{"compound": "Hf3Ta2NbC6", "space_group": "C2/m", "method": "PET-MAD-S 1.6 (machine-learned potential)", "shear modulus (Hill average) [GPa]": 161.9, "Young's modulus (Hill average) [GPa]": 397.4}
{"compound": "gallium niobium carbide GaNbC2", "space_group": "P63mc", "method": "PET-OMat-S+D3(BJ) (machine-learned potential)", "shear modulus (Hill average) [GPa]": 49.63, "Young's modulus (Hill average) [GPa]": 134.5, "elastic constant C11 [GPa]": 247.2, "elastic constant C12 [GPa]": 138.6, "elastic constant C13 [GPa]": 95.36, "elastic constant C33 [GPa]": 247.1}
{"compound": "cesium rubidium lead chloride CsRbPbCl6", "space_group": "F-43m", "method": "SevenNet-0 (machine-learned potential)", "shear modulus (Hill average) [GPa]": 2.94, "Young's modulus (Hill average) [GPa]": 7.89, "elastic constant C11 [GPa]": 11.31, "elastic constant C12 [GPa]": 6.88, "elastic constant C44 [GPa]": 3.55, "Poisson's ratio (Hill average)": 0.343}
{"compound": "scandium indium nitride Sc4InN5", "space_group": "C2/m", "method": "PET-MAD-S 1.6 (machine-learned potential)", "shear modulus (Hill average) [GPa]": 140.0, "Young's modulus (Hill average) [GPa]": 336.9, "Poisson's ratio (Hill average)": 0.203, "longitudinal speed of sound in a polycrystal [km/s]": 8.473, "transverse speed of sound in a polycrystal [km/s]": 5.170, "elastic Debye temperature [K]": 751.7}
{"compound": "TiNi2Al intermetallic", "space_group": "Fm-3m", "method": "MACE-MPA-0 (machine-learned potential)", "shear modulus (Hill average) [GPa]": 54.81, "Young's modulus (Hill average) [GPa]": 147.2, "elastic constant C11 [GPa]": 189.3, "elastic constant C12 [GPa]": 139.6, "elastic constant C44 [GPa]": 92.40, "Poisson's ratio (Hill average)": 0.343, "experiment": "TiNi2Al (phase not stated): Young's modulus 262.3 GPa (reaction phase in brazed joint, nanoindentation)"}
{"compound": "MnFe3 intermetallic", "space_group": "Pm-3m", "method": "MACE-MPA-0 (machine-learned potential)", "shear modulus (Hill average) [GPa]": 95.92, "Young's modulus (Hill average) [GPa]": 219.7, "elastic constant C11 [GPa]": 177.6, "elastic constant C12 [GPa]": 65.94, "elastic constant C44 [GPa]": 137.8, "Poisson's ratio (Hill average)": 0.145}
{"compound": "CdHgSSe", "space_group": "P3m1", "method": "Stillinger-Weber (force field)", "shear modulus (Hill average) [GPa]": 27.85, "Young's modulus (Hill average) [GPa]": 72.24, "elastic constant C11 [GPa]": 99.75, "elastic constant C12 [GPa]": 42.66, "elastic constant C13 [GPa]": 36.98, "elastic constant C33 [GPa]": 101.1}
{"compound": "AlB2-type yttrium disilicide", "method": "PET-OMAD-S (machine-learned potential)", "shear modulus (Hill average) [GPa]": 19.94, "Young's modulus (Hill average) [GPa]": 55.53, "elastic constant C11 [GPa]": 120.8, "elastic constant C12 [GPa]": 113.0, "elastic constant C13 [GPa]": 44.59, "elastic constant C33 [GPa]": 135.7}
{"compound": "Ti4MoN3", "space_group": "P63/mmc", "method": "GFN1-xTB (tight binding)", "shear modulus (Hill average) [GPa]": 69.55, "Young's modulus (Hill average) [GPa]": 185.9, "elastic constant C11 [GPa]": 274.5, "elastic constant C12 [GPa]": 151.1, "elastic constant C13 [GPa]": 129.8, "elastic constant C33 [GPa]": 337.1}
{"compound": "copper aluminum gallium oxide Cu2AlGaO4", "space_group": "P-3m1", "method": "MACE-MPA-0 (machine-learned potential)", "shear modulus (Hill average) [GPa]": 64.24, "Young's modulus (Hill average) [GPa]": 168.8, "elastic constant C11 [GPa]": 232.9, "elastic constant C12 [GPa]": 79.46, "elastic constant C13 [GPa]": 86.82, "elastic constant C33 [GPa]": 445.0}
{"compound": "Hg2Mn2S3Se", "space_group": "R3m", "method": "MACE-MPA-0 (machine-learned potential)", "remark": "not the ground state", "shear modulus (Hill average) [GPa]": 11.58, "Young's modulus (Hill average) [GPa]": 31.90, "elastic constant C11 [GPa]": 63.55, "elastic constant C12 [GPa]": 36.86, "elastic constant C13 [GPa]": 28.80, "elastic constant C33 [GPa]": 72.39}
{"compound": "B2NP", "space_group": "P3m1", "method": "PET-OMat-S (machine-learned potential)", "shear modulus (Hill average) [GPa]": 179.1, "Young's modulus (Hill average) [GPa]": 417.8, "elastic constant C11 [GPa]": 422.3, "elastic constant C12 [GPa]": 76.46, "elastic constant C13 [GPa]": 75.45, "elastic constant C33 [GPa]": 604.6}
{"compound": "NiAs-type magnesium telluride", "method": "MS2", "shear modulus (Hill average) [GPa]": 23.12, "Young's modulus (Hill average) [GPa]": 60.37, "energy relative to the wurtzite structure [meV/atom]": 39.55}
{"compound": "ZnB2ZrO6", "space_group": "R-3", "method": "MACE-MPA-0 (machine-learned potential)", "shear modulus (Hill average) [GPa]": 61.04, "Young's modulus (Hill average) [GPa]": 159.3, "elastic constant C11 [GPa]": 288.1, "elastic constant C12 [GPa]": 114.7, "elastic constant C13 [GPa]": 80.52, "elastic constant C33 [GPa]": 162.4}
{"compound": "Cl6PRbTi2", "space_group": "P4/mmm", "method": "PET-OMat-S (machine-learned potential)", "shear modulus (Hill average) [GPa]": 17.79, "Young's modulus (Hill average) [GPa]": 45.81, "elastic constant C11 [GPa]": 65.15, "elastic constant C12 [GPa]": 21.31, "elastic constant C13 [GPa]": 21.61, "elastic constant C33 [GPa]": 64.28}
{"compound": "diamond-cubic germanium", "space_group": "Fd-3m", "method": "GFN1-xTB (tight binding)", "shear modulus (Hill average) [GPa]": 33.22, "Young's modulus (Hill average) [GPa]": 85.95, "elastic constant C11 [GPa]": 104.3, "elastic constant C12 [GPa]": 51.94, "elastic constant C44 [GPa]": 38.95, "Poisson's ratio (Hill average)": 0.294, "experiment": "shear modulus 55.3 GPa, Young's modulus 138 GPa, C11 129.2 GPa (diamond, single crystal), C12 48.26 GPa, C44 67.1 GPa (single crystal, 298 K), Poisson's ratio 0.28"}